DFT results

| compound | space group | case | measured | method | remark | result |
|---|---|---|---|---|---|---|
| Ga₂PAs | Pmn2₁ | - | GaP0.5As0.5 (alloy, F-43m): thermal conductivity 0.14 W/(cm K) (polycrystal, 273 K, Te-, Se- or Si-doped, n = 2-4e18 cm-3) | PET-OMAD-S (machine-learned potential) | - | lattice thermal conductivity (κxx + κyy + κzz)/3 at 300 K 27.60 W/m-K; directionally averaged lattice thermal conductivity at 300 K without isotope scattering 28.12 W/m-K |
| NaMgAs | R-3m | - | - | PET-MAD-S 1.6 (machine-learned potential) | - | lattice thermal conductivity (κxx + κyy + κzz)/3 at 300 K 4.995 W/m-K; lattice thermal conductivity perpendicular to the c axis at 300 K 5.778 W/m-K; phonon thermal conductivity along the c-axis at 300 K 3.431 W/m-K; directionally averaged lattice thermal conductivity at 300 K without isotope scattering 5.023 W/m-K |
| Ca₂AgInSe₄ | I4̄2m | - | - | r²SCAN | doubtful | lattice thermal conductivity (κxx + κyy + κzz)/3 at 300 K 0.805 W/m-K; lattice thermal conductivity perpendicular to the c axis at 300 K 0.897 W/m-K; phonon thermal conductivity along the c-axis at 300 K 0.621 W/m-K; directionally averaged lattice thermal conductivity at 300 K without isotope scattering 0.808 W/m-K |
| ScInN2 | P3m1 | at 4 GPa | - | PET-OMat-S (machine-learned potential) | - | lattice thermal conductivity (κxx + κyy + κzz)/3 at 300 K 59.28 W/m-K; lattice thermal conductivity perpendicular to the c axis at 300 K 66.79 W/m-K; phonon thermal conductivity along the c-axis at 300 K 44.27 W/m-K; directionally averaged lattice thermal conductivity at 300 K without isotope scattering 59.59 W/m-K |
| ZnGa₂GeN₄ | I4̄2m | biaxially strained by +4.5% in the (001) plane | - | PET-MAD-S 1.6+D3(BJ) (machine-learned potential) | - | lattice thermal conductivity (κxx + κyy + κzz)/3 at 300 K 63.28 W/m-K; lattice thermal conductivity perpendicular to the c axis at 300 K 64.22 W/m-K; phonon thermal conductivity along the c-axis at 300 K 61.42 W/m-K; directionally averaged lattice thermal conductivity at 300 K without isotope scattering 68.59 W/m-K |
| ScAlN₂ | R3m | under 6 GPa | - | PET-OMAD-S (machine-learned potential) | - | lattice thermal conductivity (κxx + κyy + κzz)/3 at 300 K 90.24 W/m-K; lattice thermal conductivity perpendicular to the c axis at 300 K 106.5 W/m-K; phonon thermal conductivity along the c-axis at 300 K 57.79 W/m-K; directionally averaged lattice thermal conductivity at 300 K without isotope scattering 90.33 W/m-K |
| r-boron nitride | - | under 4.5 GPa | BN (phase not stated) at ambient pressure: thermal conductivity 60 W/(m K) (ceramic, 298 to 373 K) | r2SCAN+rVV10 | doubtful: two programs disagree under rev-vdW-DF2 | lattice thermal conductivity (κxx + κyy + κzz)/3 at 300 K 376.5 W/m-K |
| alpha-magnesium sulphate | - | - | - | GGA-PBEsol | doubtful: two programs disagree under PBEsol | lattice thermal conductivity (κxx + κyy + κzz)/3 at 300 K 4.365 W/m-K; directionally averaged lattice thermal conductivity at 300 K without isotope scattering 4.390 W/m-K |
| wurtzite cadmium(II) sulfide | P6₃mc | -1% strain applied along the [11̄00] axis | unstrained CdS (P63mc): thermal conductivity 20 W/(m K) (283 K, handbook value); unstrained CdS (greenockite, P63mc): thermal conductivity 14 W/(m K) (in the basal plane), thermal conductivity 16 W/(m K) (along c) | PET-OMat-S (machine-learned potential) | - | lattice thermal conductivity (κxx + κyy + κzz)/3 at 300 K 14.70 W/m-K; lattice thermal conductivity perpendicular to the c axis at 300 K 14.09 W/m-K; phonon thermal conductivity along the c-axis at 300 K 15.92 W/m-K; directionally averaged lattice thermal conductivity at 300 K without isotope scattering 15.41 W/m-K |
| geikielite (MgTiO3) | R-3 | -4.5% uniaxial strain along [0001] | unstrained MgTiO3 (R-3): thermal conductivity 6.7 W/(m K) (ceramic, 298 K, 1.7% porosity) | PET-MAD-S 1.6 (machine-learned potential) | - | lattice thermal conductivity (κxx + κyy + κzz)/3 at 300 K 14.76 W/m-K; lattice thermal conductivity perpendicular to the c axis at 300 K 14.97 W/m-K; phonon thermal conductivity along the c-axis at 300 K 14.35 W/m-K; directionally averaged lattice thermal conductivity at 300 K without isotope scattering 14.94 W/m-K |
| zinc-blende ZnSe | F-43m | - | thermal conductivity 0.19 W/(cm K), or 19 W/(m K) (298 K) | r²SCAN | - | lattice thermal conductivity (κxx + κyy + κzz)/3 at 300 K 19.14 W/m-K; directionally averaged lattice thermal conductivity at 300 K without isotope scattering 20.32 W/m-K |
| Mg₄Te₃Se | P6₃mc | - | - | r²SCAN | - | lattice thermal conductivity (κxx + κyy + κzz)/3 at 300 K 9.443 W/m-K; lattice thermal conductivity perpendicular to the c axis at 300 K 8.734 W/m-K; phonon thermal conductivity along the c-axis at 300 K 10.86 W/m-K; directionally averaged lattice thermal conductivity at 300 K without isotope scattering 9.873 W/m-K |
| Ca₂MgAl₆C₆ | P3̄1m | - | - | r²SCAN | - | lattice thermal conductivity (κxx + κyy + κzz)/3 at 300 K 12.10 W/m-K; lattice thermal conductivity perpendicular to the c axis at 300 K 13.88 W/m-K; phonon thermal conductivity along the c-axis at 300 K 8.532 W/m-K; directionally averaged lattice thermal conductivity at 300 K without isotope scattering 12.32 W/m-K |
| Al₄N₃P | P4̄3m | biaxially strained by +0.75% in the (001) plane | - | PET-MAD-S 1.6 (machine-learned potential) | - | lattice thermal conductivity (κxx + κyy + κzz)/3 at 300 K 86.47 W/m-K; lattice thermal conductivity perpendicular to the c axis at 300 K 86.96 W/m-K; phonon thermal conductivity along the c-axis at 300 K 85.48 W/m-K; directionally averaged lattice thermal conductivity at 300 K without isotope scattering 86.49 W/m-K |
| CdTe (cadmium(II) telluride) | - | - | thermal conductivity 7.5 W/(m K) (300 K) | GGA-PBEsol | - | lattice thermal conductivity (κxx + κyy + κzz)/3 at 300 K 6.638 W/m-K; directionally averaged lattice thermal conductivity at 300 K without isotope scattering 6.800 W/m-K |
| AgInSiTe₄ | I4̄ | - | - | GGA-PBEsol | doubtful: two programs disagree under PBEsol | lattice thermal conductivity (κxx + κyy + κzz)/3 at 300 K 2.034 W/m-K; phonon thermal conductivity along the c-axis at 300 K 1.744 W/m-K; directionally averaged lattice thermal conductivity at 300 K without isotope scattering 2.071 W/m-K |
| LiSrN | P4₂/mmc | - | - | PET-OMat-S (machine-learned potential) | - | lattice thermal conductivity (κxx + κyy + κzz)/3 at 300 K 8.962 W/m-K; lattice thermal conductivity perpendicular to the c axis at 300 K 10.34 W/m-K; phonon thermal conductivity along the c-axis at 300 K 6.209 W/m-K; directionally averaged lattice thermal conductivity at 300 K without isotope scattering 9.094 W/m-K |
| Ga₃Sb₂N | Cmc2₁ | - | - | PET-OMAD-S (machine-learned potential) | - | lattice thermal conductivity (κxx + κyy + κzz)/3 at 300 K 10.83 W/m-K; directionally averaged lattice thermal conductivity at 300 K without isotope scattering 11.04 W/m-K |
| zinc-blende beryllium selenide | F4̄3m | - | - | PET-OMat-S (machine-learned potential) | - | lattice thermal conductivity (κxx + κyy + κzz)/3 at 300 K 108.3 W/m-K; directionally averaged lattice thermal conductivity at 300 K without isotope scattering 267.4 W/m-K |
| tetragonal lead titanium oxide | - | +2% strain applied along the [100] axis | unstrained PbTiO3 (P4mm): thermal conductivity 2 W/(m K) (single crystal) | GGA-PBEsol | doubtful | lattice thermal conductivity (κxx + κyy + κzz)/3 at 300 K 3.884 W/m-K; phonon thermal conductivity along the c-axis at 300 K 2.488 W/m-K; directionally averaged lattice thermal conductivity at 300 K without isotope scattering 3.892 W/m-K |
| AlN (aluminium nitride) | - | - | thermal conductivity 2.85 W/(cm K) (2H), thermal conductivity 170 W/(m K) (manufacturer's data), thermal conductivity 285 W/(m K) (hexagonal) | PET-OMat-S (machine-learned potential) | - | lattice thermal conductivity (κxx + κyy + κzz)/3 at 300 K 273.7 W/m-K; lattice thermal conductivity perpendicular to the c axis at 300 K 282.2 W/m-K; phonon thermal conductivity along the c-axis at 300 K 256.6 W/m-K; directionally averaged lattice thermal conductivity at 300 K without isotope scattering 274.0 W/m-K |
| Cd₃Mg₂S₅ | R3m | - | - | r²SCAN | doubtful | lattice thermal conductivity (κxx + κyy + κzz)/3 at 300 K 8.954 W/m-K; lattice thermal conductivity perpendicular to the c axis at 300 K 10.96 W/m-K; phonon thermal conductivity along the c-axis at 300 K 4.945 W/m-K; directionally averaged lattice thermal conductivity at 300 K without isotope scattering 9.285 W/m-K |
| GeSi₅ | I4̄m2 | under 1 GPa | - | PET-OMat-S (machine-learned potential) | - | lattice thermal conductivity (κxx + κyy + κzz)/3 at 300 K 61.09 W/m-K; lattice thermal conductivity perpendicular to the c axis at 300 K 68.42 W/m-K; phonon thermal conductivity along the c-axis at 300 K 46.42 W/m-K; directionally averaged lattice thermal conductivity at 300 K without isotope scattering 67.48 W/m-K |
| InAl₃P₂As₂ | Amm2 | +2.4% strain applied along the [100] axis | - | PET-OMat-S (machine-learned potential) | - | lattice thermal conductivity (κxx + κyy + κzz)/3 at 300 K 22.05 W/m-K; directionally averaged lattice thermal conductivity at 300 K without isotope scattering 22.09 W/m-K |